Calculated properties

Al6Te2Se3S [P3m1], biaxially strained by -1% in the (0001) plane; TM; calculated smallest direct gap: 1.703 eV
Cs2HfCl4Br2 [C2/m]; r2SCAN0; calculated smallest direct gap: 6.104 eV
C5H10N10S2 [P-1]; HISS; calculated smallest direct gap: 2.582 eV
SnGeSSe [Pm], +0.75% shear deformation between [100] and [001]; r2SCAN+rVV10; calculated smallest direct gap: 0.725 eV
BaGa2Se4 [Cccm], biaxially strained by +1.5% in the (010) plane; DFT-HSE06; calculated smallest direct gap: 3.054 eV
Pb2SnS3 [Pmmn], biaxially strained by +1% in the (001) plane; DFT-r2SCAN; calculated smallest direct gap: 0.905 eV
Mg3Cd2Zn3S8 [Cm], under 12 GPa; DFT-PBEsol; calculated smallest direct gap: 2.110 eV
Hf2PtS6 [R-3], lattice fixed to that of Hf2PtSe6; HSE06+D3(BJ); calculated smallest direct gap: 2.394 eV
Sr2Li2STeF2 [P4mm]; B3LYP; calculated smallest direct gap: 3.862 eV; median optical transition energy: 7.691 eV
Mg2HgS2Te [I-4m2]; DFT (LDA); calculated smallest direct gap: 0.976 eV
InAlS3 [P63/mmc]; DFT-PBEsol; calculated smallest direct gap: 1.176 eV
CdZn6Se7 [R3m], biaxially strained by +0.75% in the (0001) plane; r2SCAN+D3(BJ); calculated smallest direct gap: 1.490 eV
Ga3Al4P6As [R3m], biaxially strained by +3.6% in the (0001) plane; ωB97X (remark: doubtful: the result may have an error that comes from the set-up or the analysis); calculated smallest direct gap: 9.713 eV
ZnTlGaSe2Te2 [C2]; DFT (LDA); calculated smallest direct gap: 0.243 eV
C4H2N2O4 [P21/c], under 3 GPa; HSE06+D3(BJ); calculated smallest direct gap: 3.694 eV
C12H12S4 [P21/c], under 8 GPa; DD-RSH-CAM; calculated smallest direct gap: 2.183 eV
Ba2HfO4 [I4/mmm], under 15 GPa; revPBE0; calculated smallest direct gap: 5.883 eV
M'-type yttrium tantalate, +1.2% shear deformation between [010] and [001]; DFT-r2SCAN; calculated smallest direct gap: 4.963 eV; vs experimental value: unstrained YTaO4 (C2/c): band gap 5.0 eV (transmittance)
Ca3NbN3 [Cmcm]; DFT-r2SCAN; calculated smallest direct gap: 0.951 eV
In4PAsSb2 [Aem2]; DFT-HSE06; calculated smallest direct gap: 0.333 eV
Sn2PtS3Se3 [P3m1], at 1.5 GPa; TASK; calculated smallest direct gap: 1.809 eV
Cd3SeTe2 [C2], lattice fixed to that of Hg3SeTe2; DFT-HSE06; calculated smallest direct gap: 0.934 eV
Cd4OS3 [Pmn21]; DFT-r2SCAN; calculated smallest direct gap: 1.128 eV
ordered Si0.5Sn0.5 [P4122]; DFT-HSE06; calculated smallest direct gap: 0.520 eV